According to DFT (LDA), a 2D sheet of ordered VS$_{0.25}$Se$_{0.25}$Te$_{1.5}$ has a density of states within about 0.2 eV of the Fermi energy of 0.860 states/eV per atom, a spin polarization around the Fermi energy of -6.31 % and a maximum site-projected spin moment of 0.401 μ_B.
At the PET-OMat-S (machine-learned potential) level, TiTa5C6 (P-3m1) shows a bulk elastic modulus of 304 GPa.
According to DFT-PBE, Ni3Sn (Fm-3m) has a heat of formation of -0.12 eV atom⁻¹. In the lab, Ni3Sn (LT, P63/mmc) shows a formation enthalpy of -99.6 kJ/mol, or -0.258 eV/atom (298 K, nominal composition Ni0.74Sn0.26, tin solution calorimetry).
According to DFT-PBEsol, TaNbCN (P63mc) (+0.8% biaxial strain in the (0001) plane) has a lattice parameter along the a axis of 3.125 Å, a unit-cell parameter c of 10.48 Å, a mass density of 11.23 g/cm3, a mean distance to the closest neighbouring atom of 2.188 Å, a distance from nitrogen to the closest atom in its first coordination shell of 2.277 Å and a distance from nitrogen to the furthest atom in its first coordination sphere of 2.333 Å.
According to DFT (r2SCAN), CdSiN<sub>2</sub> (P3m1, #156) (on the lattice of ZnSiN2) has a calculated minimum vertical band gap of 0.531 eV.
At the DFT-PBEsol level, Co<sub>2</sub>OS (R-3m, #166) (spins alternating (0001) planes) shows a maximum site-projected spin moment of 1.635 μ_B and an energy difference ΔE relative to the calculation started from ferromagnetic (FM) order of -18.64 meV per Co atom.
According to DFT-PBE, AuHgPbP<sub>2</sub> (Cm, #8) (-2.4% uniaxial strain along [001]) has a density of states within about 0.2 eV of the Fermi energy of 0.372 states/eV per atom.
At the PET-OMat-S (machine-learned potential) level, HoAs (Fm-3m) (remark: not the ground state) shows a mean atomic volume of 24.3 Å^3/atom. Measurements on HoAs (Fm-3m) find a volume of 24.02 Å³/atom (diffraction).
At the DFT-PBEsol level, In<sub>3</sub>PAsSb (Imm2, #44) shows a mean atomic volume of 29.3 Å^3/atom.
At the DFT (LDA) level, Al<sub>3</sub>NPSb (P3m1, #156) (+3% uniaxial strain along [11-20]) shows a mean atomic volume of 19.0 Å^3/atom.
According to GFN1-xTB (tight binding), TiO<sub>2</sub> (P3<sub>2</sub>21, #154) (+1.6% biaxial strain in the (0001) plane) has an energy difference ΔE with respect to the unstrained lattice of 1.609 meV/atom and an average in-plane stress (σ<sub>xx</sub> + σ<sub>yy</sub>)/2 (tensile > 0) of 0.948 GPa.
According to vdW-DF-C09, Co2Ni (P-3m1) has a density of states within about 0.2 eV of the Fermi energy of 0.984 states/eV per atom, a Fermi-surface average of v<sub>F</sub> of 3.249 10⁵ m/s, a spin polarization around the Fermi energy of -67.08 % and a maximum site-projected spin moment of 1.594 μ_B.
According to PET-MAD-S 1.6+D3(BJ) (machine-learned potential), ZrSn4S8Se2 (P3m1) has a heat of formation of -0.82 eV atom⁻¹.
At the DFT-PBEsol level, In2AlAs3 (I-4m2) (-1% uniaxial strain along [110]) shows a lowest zone-center optical phonon frequency (negative if imaginary) of 43.21 cm^-1.
According to MACE-MPA-0 (machine-learned potential), Ba<sub>2</sub>ZnTeO<sub>6</sub> (Fm-3m, #225) has a lowest zone-center optical phonon frequency (negative if imaginary) of 110.8 cm^-1.
At the PBE+U level, Co<sub>2</sub>S<sub>2</sub>O<sub>9</sub> (Fdd2, #43) shows a maximum site-projected spin moment of 1.210 μ_B.
At the DFT-PBE level, Cs<sub>2</sub>PbSnCl<sub>6</sub> (P4/mmm, #123) shows a lowest zone-center optical phonon frequency (negative if imaginary) of -51.88 cm^-1.
At the DFT (LDA) level, GeSc<sub>2</sub>Se<sub>2</sub>Te<sub>2</sub> (I-4m2, #119) (+0.8% biaxial strain in the (001) plane) (remark: doubtful: the gap is so narrow that the bands may be crossed or inverted) shows a calculated minimum vertical band gap of 0.274 eV.
At the HSE06@PBE level, ordered Mg<sub>0.75</sub>Zn<sub>0.25</sub>O (P-43m, #215) (-1% biaxial strain in the (001) plane) shows a calculated electronic band gap of 4.32 eV.
According to rev-vdW-DF2, CdPbSe2 (P4mm) (at 4 GPa) has a mean atomic volume of 24.4 Å^3/atom.
According to MACE-MPA-0+D3(BJ) (machine-learned potential), an atomically thin sheet of Hf<sub>3</sub>SnSe<sub>2</sub>S<sub>6</sub> (+3% biaxial strain in its plane) has an energy difference ΔE with respect to the unstrained lattice of 17.38 meV/atom and a mean in-plane 2D stress (positive = tensile) of 2.180 N/m.
According to LAK, NiAs-type AuSn (+2% uniaxial strain along [11-20]) has a density of states within about 0.2 eV of the Fermi energy of 0.337 states/eV per atom, a Fermi-surface average of v<sub>F</sub> of 11.44 10⁵ m/s and a σ (uniaxial, tension positive) of 0.582 GPa.
According to TPSS, Sr<sub>2</sub>HfFeO<sub>6</sub> (Fm-3m, #225) (+1.6% biaxial strain in the (001) plane) has a density of states within about 0.2 eV of the Fermi energy of 0.325 states/eV per atom, a spin polarization around the Fermi energy of -100 % and a maximum site-projected spin moment of 1.686 μ_B.
At the HSE03 level, ScTaO4 (C2/c) (on the lattice of YTaO4) shows a calculated minimum vertical band gap of 5.108 eV.